{"compound": "PdCl4", "space_group": "I41md", "method": "r2SCAN+SOC", "calculated bandgap [eV]": 0.00}
{"compound": "GeP (germanium monophosphide)", "space_group": "P3̄m1, trigonal", "experiment": "GeP (C2/m): band gap 0.9 eV", "method": "r2SCANh", "calculated bandgap [eV]": 0.33}
{"compound": "AgBr₃", "space_group": "R3̄m, rhombohedral", "method": "DFT-LDA", "calculated bandgap [eV]": 0.00}
{"compound": "PtSrTeO₆", "space_group": "P312, trigonal", "system": "(0001) biaxial strain, ε = -1.5%", "method": "r2SCANh+SOC", "calculated bandgap [eV]": 3.73}
{"compound": "AlSiS₃", "space_group": "P3̄1m, trigonal", "method": "DD-RSH-CAM", "calculated bandgap [eV]": 3.70}
{"compound": "Ta5Ru3", "space_group": "P4/mmm", "method": "r2SCAN meta-GGA", "calculated bandgap [eV]": 0.00}
{"compound": "Ti3WIr2", "space_group": "P4/mmm", "method": "PBEsol+SOC", "calculated bandgap [eV]": 0.00}
{"compound": "γ-caesium lead triiodide", "system": "(001) biaxial strain, ε = -0.5%", "method": "DFT (PBEsol)", "calculated bandgap [eV]": 2.40}
{"compound": "Mg₄N₂ClI", "space_group": "R3̄m, rhombohedral", "method": "r2SCAN+D4", "calculated bandgap [eV]": 1.10}
{"compound": "Cd₂Pb₂SSe₃", "space_group": "R3m, rhombohedral", "method": "HSE06 hybrid DFT", "calculated bandgap [eV]": 0.94}
{"compound": "Ag₂LiSbS₄", "space_group": "I4̄, tetragonal", "system": "-0.5% strain applied along the [110] axis", "method": "DD-r2SCANH", "calculated bandgap [eV]": 2.31}
{"compound": "NaBiS₂ (sodium bismuth disulfide)", "space_group": "Pm, monoclinic", "experiment": "NaBiS2 (alloy, Fm-3m): band gap 1.4 eV (nanostructure, optical absorption)", "method": "B1WC", "remark": "doubtful", "calculated bandgap [eV]": 0.83}